First-principles data

* hexagonal S2SnTa [P6_3/mmc]: r2SCAN root-mean-square band velocity at EF 8.54 10⁵ m/s
* InBN [Pca21]: r2SCAN+rVV10 smallest principal plasma frequency ħω_p 1.75 eV, solar absorptance αs (flat surface) 35 %, plasmonic figure of merit −ε′/ε″ at 633 nm 1.63, R(633 nm) 65 %
* monoclinic Bi6BrNi [C2/m]: r2SCAN+rVV10 volume per atom 32.0 Å^3/atom
* Rb2PdO2 [Immm]: a learned potential, harmonic, on a structure that the potential relaxed and DFT didn't lowest Γ-point optical phonon frequency from a machine-learned potential (negative if imaginary) 70 cm^-1, MLIP highest zone-center phonon frequency without the non-analytical correction 518 cm^-1, lowest vibrational wavenumber among modes that double the unit cell (machine-learned force field, negative when imaginary) 40 cm^-1, largest imaginary phonon frequency from a machine-learning potential (given as negative, 0 if none) 0 cm^-1, highest phonon wavenumber calculated with a machine-learning force field 589 cm^-1, first moment of the normalised phonon DOS from a machine-learned potential 230 cm^-1
* monoclinic AgCl4OTa [C2]: r2SCAN+rVV10 (remark: without LO-TO splitting) maximum zone-center phonon frequency (no LO-TO splitting) 498 cm^-1
* rhombohedral InO2Rb [R-3m], carriers: electrons: PBEsol, with the gap widened to HSE06's electronic dielectric constant with a scissor shift to the HSE06 band gap 3.7, static relative permittivity εr with the bandgap opened to match HSE06 11.1
* monoclinic Mg7O18Te3Zn2 [C2/c]: r2SCAN ΔHf -2.14 eV/atom
* GaTeCl [P1]: r2SCAN+D4 volume per atom 29.7 Å^3/atom [observed: GaTeCl (Pnnm): volume 28.80 Å³/atom (diffraction)]
* tetragonal ordered K0.5Li1.5Au [P4/nmm], no spin: r2SCAN volume per atom 26.3 Å^3/atom
* MgPd6BBi [P42/mmc]: r2SCAN ρ 10.52 g cm⁻³, atomization energy per atom 4.27 eV/atom, DOS at EF 0.44 per eV per atom
* tetragonal HgPbSbTa [P4/nmm]: r2SCAN calculated E_gap 0.00 eV
* triclinic Mg2O6TeZn [P-1]: r2SCAN total magnetic moment per atom 0.00 μ_B/atom
* α-Ga2O3 [R-3c]: HSE06 total magnetic moment per atom 0.00 μ_B/atom
* Pd2B [Pnnm]: r2SCAN+rVV10, from the Fermi surface average plasma frequency ωp 5.88 eV
* triclinic S3Ta [P-1]: r2SCAN+rVV10 ΔHf -0.89 eV/atom
* rhombohedral Cl3Na [R-3m]: r2SCAN (remark: without LO-TO splitting) maximum zone-center phonon frequency (no LO-TO splitting) 285 cm^-1
* hexagonal ClIn [P6_3mc]: r2SCAN high-frequency dielectric constant ε∞ 4.32, frequency of the softest optical mode at the Brillouin-zone center -14 cm^-1, frequency of the highest optical mode at the Γ point (LO–TO splitting included) 232 cm^-1
* tetragonal In2Te4Zn [I-42m]: HSE06 calculated E_gap 1.41 eV [observed: In2Te4Zn (β, chalcopyrite type): band gap 1.4 eV]
* SbSeBr [Pnma]: HSE06 calculated Eg^dir 2.16 eV
* orthorhombic As2K2Pt [Cmcm]: r2SCAN+rVV10 (remark: without LO-TO splitting) maximum zone-center phonon frequency (no LO-TO splitting) 299 cm^-1
* Re2BeAlSi2 [P4mm]: r2SCAN volume per atom 12.8 Å^3/atom
* monoclinic CaHNbO4 [P2_1]: DD-r2SCANH with spin-orbit coupling calculated E_gap 5.61 eV
* orthorhombic TiNiSi [Pnma]: r2SCAN ρ 5.76 g cm⁻³, E_hull (compound itself excluded from the hull) -82 meV/atom, atomization energy per atom 5.52 eV/atom, DOS at EF 0.12 per eV per atom
* tetragonal Mg6Pd [I4/mmm]: PBE ρ 2.85 g cm⁻³, E_hull (compound itself excluded from the hull) 33 meV/atom, atomization energy per atom 2.02 eV/atom, DOS at EF 0.43 per eV per atom